| crystal | space group | case | functional | V/N [Å3/atom] | lab value |
|---|---|---|---|---|---|
| AgInClBr | Amm2 | uniaxial [100] strain of -0.5% | rev-vdW-DF2 | 27.8 | - |
| K4BeP2 | R-3m | - | PBE | 32.7 | volume = 32.36 Å³/atom (diffraction) |